Computed values

Compound	Space group	System	experimental value	Theory	Remark	Result
Cs1 Li1 Se1	P4/nmm, No. 129	-	-	DFT-LDA	-	formation energy -1.39 eV/atom
TaTi2	Cmmm	-	-	HSE06 hybrid DFT	doubtful: it includes the strain energy of another functional's geometry	formation energy 0.19 eV/atom
Al1 Cs1 Si1	P6_3/mmc, No. 194	-	-	PET-OMat-S+D3(BJ) (machine-learned potential)	without LO-TO splitting	highest zone-center phonon 429 cm-1
Mg2 S4 Te1 Zn3	R3m, No. 160	-	-	SevenNet-0 (machine-learned potential)	-	volume 23.1 Å³/atom
Se4 Ti1 Zr1	C2/m, No. 12	-	-	RPA@r2SCAN	-	formation energy -1.33 eV/atom
LaPbSOCl	Pm	-	-	r2SCAN+rVV10	-	volume 25.6 Å³/atom
SnSi5	I-4m2	+1.5% uniaxial strain along [001]	-	GFN1-xTB (tight binding)	-	volume 23.5 Å³/atom
β-mercury(II) sulfide	-	+0.5% [001] uniaxial strain	HgS (F-43m): optical gap = 0.54 eV (film, absorption edge from transmission and reflection)	WC	-	theoretical band gap 0.00 eV
O6 Ru1 Sc1 Sr2	Fm-3m, No. 225	cell parameters taken from Ba2ScRuO6	-	PBEsol+DMFT	-	largest lasting moment of a d shell in the paramagnet 2.357 μB; largest instantaneous moment of a d shell 2.670 μB
Ga1 Si5	P-6m2, No. 187	-	-	DFT-LDA	doubtful: it includes the strain energy of another functional's geometry	formation energy 0.45 eV/atom
Al1 Ga1 N4 Sc2	P2/m, No. 10	-	-	r2SCAN meta-GGA	-	formation energy -1.47 eV/atom
C5 Mo2 Nb1 W2	P3m1, No. 156	-	-	HISS	-	density of states within about 0.2 eV of the Fermi level 0.212 states/eV per atom
Ge5 Hf1 N8	F-43m, No. 216	-	-	SevenNet-0 (machine-learned potential)	-	volume 10.9 Å³/atom
W3Fe	Cmmm	-	-	HSE06 hybrid DFT	-	density of states within about 0.2 eV of the Fermi level 0.397 states/eV per atom; spin polarisation near the Fermi level 36.30 %; largest spin moment on one atom 3.030 μB
CrSe2	R-3m	-	-	rVV10	-	magnetic moment 0.74 μB/atom
Al3 Cu3 Pt2	P-62m, No. 189	cell parameters taken from Ni2Cu3Al3	-	HSE06 hybrid DFT	-	density of states within about 0.2 eV of the Fermi level 0.197 states/eV per atom
Hg4 S1 Se1 Te2	P3m1, No. 156	-	-	r2SCAN meta-GGA	-	lowest optical phonon at the zone centre (negative if imaginary) 14.33 cm⁻¹
Mn3 Nb2 Sc1	P4/mmm, No. 123	under 2 GPa	-	r2SCAN-L	doubtful: the cells may be in different spin or electronic states, so their differences needn't come from the stated change	density of states within about 0.2 eV of the Fermi level 0.794 states/eV per atom; spin polarisation near the Fermi level -66.98 %; largest spin moment on one atom 1.510 μB
Ge1 La3 Te2	P-3m1, No. 164	-	-	r2SCAN meta-GGA	-	resistivity times mean free path, ρλ (along c) 26.32 10⁻¹⁶ Ω m²
Ag2 Ni1 O4 Pt1	P2/m, No. 10	+1.5% [010] uniaxial strain	-	r2SCAN meta-GGA	-	energy relative to the unstrained cell 1.935 meV/atom; uniaxial stress, positive in tension 3.204 GPa
Pt1 Rh1 Sn1 Zn1	Pmmm, No. 47	-	-	PET-MAD-S 1.6 (machine-learned potential)	-	shear modulus (Hill average) 55.45 GPa; Young's modulus (Hill average) 149.1 GPa; Poisson's ratio (Hill average) 0.344; longitudinal speed of sound in a polycrystal 4.256 km/s; transverse speed of sound in a polycrystal 2.074 km/s; elastic Debye temperature 278.1 K
Mo1 Pd5	Cmmm, No. 65	-	-	DFT (PBEsol)	-	volume 14.6 Å³/atom
Co3 Rh1 Si8	P422, No. 89	-	-	SevenNet-l3i5 (machine-learned potential)	-	formation energy -0.36 eV/atom
Mo1 Nb2 Ta1	Cmm2, No. 35	-	-	MACE-MPA-0 (machine-learned potential)	-	formation energy -0.04 eV/atom